Computed values

Within vdW-DF2, tetragonal barium disulfide [I4/mcm, tetragonal] (biaxially strained by +0.5% in the (001) plane) is found to have a theoretical smallest direct gap of 1.907 eV.
Within DD-RSH-CAM, rhombohedral sodium gallate [R-3m, rhombohedral] ((0001) biaxial strain, ε_∥ = +3%, ε_⊥ = 0) is found to have a theoretical smallest direct gap of 6.495 eV.
monoclinic Ag₂AsBa₄P [P2/m, monoclinic] was studied in TASK, where its theoretical smallest direct gap equals 1.500 eV.
tetragonal C₅PbSi₄ [I-4, tetragonal] was studied in GGA-PBEsol, where its theoretical smallest direct gap equals 2.341 eV.
Within M06-SX, Cs2H2FCl3 [Fmm2] (-2.4% uniaxial strain along [100]) is found to have a theoretical smallest direct gap of 6.242 eV.
Within WC, hexagonal C₃Sn₂Ti [P6₃mc, hexagonal] is found to have a theoretical smallest direct gap of 1.643 eV.
Within DD-r2SCANH, LaSeCl [Pnma] is found to have a theoretical smallest direct gap of 2.589 eV.
Within TM, Ba2SrO3 [Cmcm] (at 3 GPa) is found to have a theoretical smallest direct gap of 2.549 eV.
Within B3LYP, monoclinic zinc metavanadate [C2, monoclinic] (biaxially strained by -0.75% in the (100) plane) is found to have a theoretical smallest direct gap of 4.442 eV. Experiment gives unstrained ZnV2O6 (C2/m) a smallest direct gap of 2.6 eV (powder, diffuse reflectance).
BeTe [P42/mnm] (at 1 GPa) was studied in HSE, where its theoretical smallest direct gap equals 2.911 eV. In experiments on BeTe (zinc blende, F-43m) at ambient pressure, the smallest direct gap is 4.1 eV (300 K, optical reflection).
Within LAK, rhombohedral zinc oxide [R3m, rhombohedral] is found to have a theoretical smallest direct gap of 1.432 eV. When ZnO (wurtzite, P63mc) is measured, the band gap is 3.37 eV.
orthorhombic AlAs₂In₃P₂ [Cmm2, orthorhombic] was studied in HSE, where its theoretical smallest direct gap equals 1.424 eV.
Within HSE06+D3(BJ), Zr2PbGeS6Se2 [Cm] is found to have a theoretical smallest direct gap of 1.306 eV.
BaZnO2 [P3121] was studied in EV93, where its theoretical smallest direct gap equals 2.893 eV.
Within GW (G0W0@PBEsol), hexagonal gallium(III) sulfide is found to have a theoretical smallest direct gap of 3.052 eV. Experiment gives Ga2S3 (Cc) a band gap of 2.8 eV.
cubic strontium selenide [Fm-3m, cubic] (same cell size and shape as BaSe) was studied in B3PW91, where its theoretical smallest direct gap equals 3.499 eV. Measurements on unstrained SrSe (Fm-3m) find a smallest direct gap of 4.47 eV (single crystal, optical spectra).
CdMg2S2Se [R3m] (at 4 GPa) was studied in GW (G0W0@r2SCAN), where its theoretical smallest direct gap equals 3.163 eV.
orthorhombic AlAsGa₃Sb₃ [Pmm2, orthorhombic] (biaxially strained by -2.4% in the (100) plane) was studied in SCAN0, where its theoretical smallest direct gap equals 1.785 eV.
Within vdW-DF2, CsGaSbH [P3m1] (remark: doubtful: the gap is so narrow that the bands may be crossed or inverted) is found to have a theoretical smallest direct gap of 0.015 eV.
Within HSE, orthorhombic GeO₈Ti₃ [Pmmm, orthorhombic] is found to have a theoretical smallest direct gap of 3.116 eV.
stannite Ag₂S₄SiZn was studied in HSE, where its theoretical smallest direct gap equals 2.512 eV. Experimentally, Ag2S4SiZn (monoclinic, Pc) has a band gap of 3.28 eV (direct).
YLuO3 [R32] (on the lattice of YScO3) was studied in HSE, where its theoretical smallest direct gap equals 6.308 eV.
rhombohedral LiH₃N₃C₃O₃Cl [R3m, rhombohedral] was studied in r²SCAN, where its theoretical smallest direct gap equals 5.434 eV.
Within DD-RSH-CAM, tetragonal Ag₂PbSiTe₄ [I-42m, tetragonal] is found to have a theoretical smallest direct gap of 1.624 eV.
Within HSE, Ba3La4O9 [R3] is found to have a theoretical smallest direct gap of 4.376 eV.
orthorhombic AgCuHfSe₃ [Cmcm, orthorhombic] (same cell size and shape as InCuHfSe₃) was studied in HSE03, where its theoretical smallest direct gap equals 0.625 eV.
Within TASK, monoclinic Cd₅S₄Se [Cm, monoclinic] is found to have a theoretical smallest direct gap of 2.353 eV.
Within SOGGA11-X, zinc-blende cadmium sulphide (under uniaxial strain of -1% in the [110] direction) is found to have a theoretical smallest direct gap of 3.857 eV. Experiment gives unstrained CdS (sphalerite, F-43m) a band gap of 2.42 eV (298 K).
Within DD-r2SCANH, monoclinic CdHgMg₂Se₄ [Pm, monoclinic] is found to have a theoretical smallest direct gap of 2.291 eV.
Within HSE, rhombohedral Bi₂O₆SrZr [R3, rhombohedral] (at 4 gigapascals) is found to have a theoretical smallest direct gap of 4.220 eV.
Within r²SCAN, rhombohedral MgSeTe₄Zn₄ [R3m, rhombohedral] (at 1 gigapascals) is found to have a theoretical smallest direct gap of 1.304 eV.
BaBeGeO4 [Cm] (on the lattice of BaBeSiO4) was studied in HSE, where its theoretical smallest direct gap equals 5.979 eV.